DFT results

Q: What does PBE give for the (11-20) surface of SrSi2 (P-3m1) (5.9 Å film)?
A: The WF is 3.6 eV.

Q: What does PBEsol give for the (100) tetragonal zirconium trialuminide surface (6.0 Å thick layer)?
A: The WF is 4.3 eV.
In the lab, ZrAl3 (phase not stated) shows a work function of 3.31 eV (1400 K, approximate).

Task: estimate the PW91 result for the (100) surface of EuPd2Si2 (I4/mmm) (4.2 Å film).
Answer: WF 3.8 eV

Task: estimate the PBEsol result for the (100) surface of Pt2Ni3 (C2/m) (11.2 Å film).
Answer: WF 5.1 eV

Q: What does PBE give for a (010)-oriented film of PdNiGeSi (thickness ≈ 12 Å, indices referred to the ordered cell, Ta substituted for the outermost Ge)?
A: The WF is 4.1 eV.

Q: What does r²SCAN+rVV10 give for a free-standing 2D crystal of NbSSe (R3m) (2 layers thick) (remark: doubtful)?
A: The WF is 6.0 eV.

Task: estimate the vdW-DF-C09 result for the (111) surface of LaIn3 (Pm-3m) (5.5 Å film).
Answer: WF 3.3 eV

Q: What does TPSS give for the (100) surface of CuTe2I (P21/c) (7.9 Å film)?
A: The WF is 4.7 eV.

Task: estimate the LDA result for the (11-20) Au3AgIn surface (P3m1) (6.9 Å thick layer).
Answer: WF 4.9 eV

Task: estimate the PBE result for the (001) E-phase TiNiSi surface (3.5 Å thick layer).
Answer: WF 3.9 eV

Task: estimate the PW91 result for a (110) film of Al (about 7 Å thick, with Fe for the outermost Al).
Answer: WF 4.8 eV

Q: What does rev-vdW-DF2 give for the (100) Si3CGe2 surface (I-4m2) (7.2 Å thick layer)?
A: The WF is 4.9 eV.

Q: What does r2SCAN give for substitutional Sb on the Te site in a sheet of tungsten(IV) telluride (WTe2) (in-plane strain ε_xx = ε_yy = +1%, 12.5% Sb) (remark: doubtful)?
A: The WF is 4.8 eV.

Task: estimate the PBEsol result for the (001) surface of WMo2Si6 (C222) (13.2 Å film).
Answer: WF 4.3 eV

Task: estimate the PBE+D3(BJ) result for a free-standing 2D crystal of ordered Zr0.5Ti0.5Se2 (P2/m) (2 layers thick).
Answer: WF 5.3 eV

Task: estimate the WC result for the (11-20) surface of NiTeSe (P3m1) (7.5 Å film).
Answer: WF 4.8 eV

Task: estimate the PBEsol result for the (11-20) ScCu2N2I surface (P-6m2) (4.8 Å thick layer).
Answer: WF 4.7 eV

Task: estimate the PBEsol result for a (10-10)-oriented film of nickel monoarsenide (NiAs) (about 9 Å thick, with phosphorus in place of the outermost arsenic).
Answer: WF 5.2 eV

Task: estimate the optB88-vdW result for the (001) Ni3Cd2Sn2 surface (C2/m) (14.7 Å thick layer).
Answer: WF 4.2 eV

Task: estimate the PBEsol result for the (010) TiGeSi surface (P21/c) (7.3 Å thick layer).
Answer: WF 4.0 eV

Q: What does revPBE give for the (11-20) surface of platinum ditelluride (PtTe2) (P-3m1) (10.1 Å thick layer)?
A: The WF is 4.7 eV.
Experiment gives PtTe2 (1T, P-3m1) a work function of 4.65 eV (single crystal, (001) face, ultraviolet photoelectron spectroscopy).

Task: estimate the LDA result for substitutional Bi on the Ti site in a sheet of TiMoTe4 (x_Bi = 25%).
Answer: WF 5.1 eV

Q: What does AM05 give for the (110) TiWRuCu surface (P4mm) (4.4 Å thick layer)?
A: The WF is 3.8 eV.

Task: estimate the PBE result for the (010) LiAuAsCl surface (Pmmn) (11.9 Å thick layer).
Answer: WF 4.8 eV